DFT results

Compound  Space group  Case  Method  Remark  Result  experiment
AuLiSb$_{2}$  C2/m  -  r²SCAN+rVV10  doubtful: it includes the strain energy of another functional's geometry  energy of formation -0.24 eV per atom  -
NiNb$_{2}$Si$_{2}$  P4/mbm  -  r²SCAN-L  -  density of states within about 0.2 eV of the Fermi level 0.607 states/eV per atom  -
Zn$_{3}$Mg$_{2}$Se$_{2}$Te$_{3}$  R3m  -  DFT-PBEsol  -  elastic Debye temperature 215.2 K  -
AuRb$_{3}$C$_{4}$N$_{4}$  R3c  -  r²SCAN0  -  volume 22.2 Å³ per atom  -
RaSnCl3F3  P1  -  DFT-PBEsol  -  mean electronic relative permittivity 2.761; long-wavelength refractive index (mean over directions) 1.662  -
GaHgCl$_{4}$  P-1  -  PBEsol+D3(BJ)  doubtful: it includes the strain energy of another functional's geometry  energy of formation -1.03 eV per atom  -
ordered FeSi$_{0.5}$Ge$_{0.5}$  P4/mmm  -  DFT-HSE06  -  density of states within about 0.4 eV of the Fermi level 0.089 states/eV per atom; highest zone-centre vibration of the computed cell 373.2 cm⁻¹; energy of mixing from FeSi and FeGe in the Pm-3m structure 43.82 meV/atom  -
SnIn$_{2}$BaO$_{6}$  R3  -  DFT-PBEsol  -  mean electron mass 0.20 electron masses  -
Zn$_{4}$W$_{2}$Ti$_{5}$Hf  I4/mmm  -  PET-OMat-S (machine-learned potential)  -  volume 16.3 Å³ per atom  -
orthorhombic stannous sulfide  Pnma  (001) biaxial strain, ε = +1.5%  DFT-PBEsol  without LO-TO splitting  top optical phonon 275 cm⁻¹  -
Zn4SeS3  P-43m  -  DFT-PBEsol  -  energy of formation -0.77 eV per atom  -
potassium lanthanum tetrafluoride (KLaF$_{4}$)  P4/mmm  in the RbLaF$_{4}$ lattice  DFT-HSE06  -  computed smallest direct gap 8.904 eV  -
Ga$_{3}$AlAg$_{4}$Zr$_{4}$  Imm2  -  r²SCAN+SOC  doubtful: it includes the strain energy of another functional's geometry  energy of mixing from ZrAgAl and ZrAgGa in the P-6m2 structure -0.444 meV/atom  -
AuPt$_{4}$  C2/m  -  DFT-PBEsol  -  energy of formation 0.03 eV per atom  -
AlPt$_{2}$V  Fm-3m  in the VNi$_{2}$Al lattice  rSCAN  -  net moment 0.62 μB per atom  -
ceria (CeO2)  Fm-3m  -1.6% biaxial strain in the (001) plane  DFT-PBEsol  without LO-TO splitting  top optical phonon 464 cm⁻¹  unstrained CeO2 (fluorite, Fm-3m): highest zone-centre phonon 465 cm⁻¹